Task: estimate the r2SCAN result for Cs3ScSe3 in P2_1/c.
Answer: theoretical band gap 2.61 eV

Task: estimate the r2SCAN result for the (113) surface of Fe5Ni7 in P4/mmm.
Answer: surface energy 2.33 J/m²

Q: What does r²SCAN+rVV10 give for Cs2Hg6S7 in P4_2nm?
A: The volume is 27.3 Å³ per atom.
When Cs2Hg6S7 (P42nm) is measured, the volume is 27.62 Å³/atom (215 K, diffraction).

Task: estimate the evGW0 from r²SCAN result for Pb2Bi2Se5 in P-3m1.
Answer: least direct gap by evGW0 0.81 eV